Computed values

orthorhombic GeSi2C2Sn [Imm2] was studied in DFT (PBEsol), where its N(E) within ~0.2 eV of E_F equals 0.255 states/eV per atom. Within EAM (force field), rhombohedral Al3NiCo [R3m] (-1% biaxial strain in the (0001) plane) is found to have a V/N of 13 Å³ per atom. KI [P63/mmc] (at 1 GPa) was studied in MACE-MPA-0 (machine-learned potential) (remark: without LO-TO splitting), where its ω_max(Γ) equals 136 1/cm. Experimentally, KI (Fm-3m) has a highest zone-centre phonon of 101 cm⁻¹ (film, far-infrared transmission). GeTiO4 [F-43m] (-3% biaxial strain in the (001) plane) was studied in rigid-ion Morse (force field), where its V/N equals 22 Å³ per atom.